First-principles data

With PBEsol, we obtain for SrBiO2I in Cmcm a volume of 22.5 Å³ per atom. In the lab, it shows a volume of 22.80 Å³/atom (diffraction).
With GFN1-xTB (tight binding), we obtain for indium gallium aluminum phosphide (In₃GaAl₂P₆) in P3m1 a bulk modulus of 69 GPa.
With WC, we obtain for magnesium cadmium zinc sulfide (MgCdZn₂S₄) in P3m1 (ε_biax = +1.5% in the (0001) plane, all other strains zero) a calculated band gap of 1.67 eV.
Calculations on CrSi in P213 (+1.5% uniaxial strain along [111]) with LDA yield a density of states within about 0.2 eV of the Fermi level of 1.064 states/eV per atom.
Calculations on bismuth ruthenium aluminum oxide (Bi₂RuAlO₆) in Fm-3m (P = 4 GPa) with PBEsol (remark: doubtful) yield a net magnetic moment of 0.05 μB per atom.
Calculations on the Ti-Ru-Al compound Ti₃Ru₈Al in R3m with r2SCAN yield a volume of 15.0 Å³ per atom.
Calculations on potassium tungsten copper fluoride (K₂WCuF₆) in Fm-3m with PBEsol yield a density of 4.867 g/cm³, a mean distance to the nearest neighbour of 2.255 Å, a lattice constant a of 8.434 Å and a mean distance from the Cu site to its 6 nearest neighbours of 2.154 Å.
Calculations on TiNbCo4 in F-43m (+3.6% biaxial strain in the (111) plane) with PBEsol (remark: doubtful) yield an energy relative to the unstrained cell of 38.98 meV/atom.
Calculations on ZnGeN₂ in Ima2 (P = 5 GPa) with r2SCAN yield a volume of 12.6 Å³ per atom. Experiment gives ZnGeN2 (Pna21) at ambient pressure a volume of 11.40 Å³/atom (diffraction).
With r2SCAN, we obtain for strontium gallium vanadium oxide (Sr₃GaVO₇) in I4mm a net magnetic moment of 0.00 μB per atom.
Calculations on magnesium cadmium indium sulfide (MgCdIn₄S₈) in F-43m with PBE yield a volume of 23.5 Å³ per atom.
Calculations on a sheet of WSSe (-2% biaxial strain in its plane) with r2SCAN (remark: doubtful) yield an electron affinity of 3.97 eV.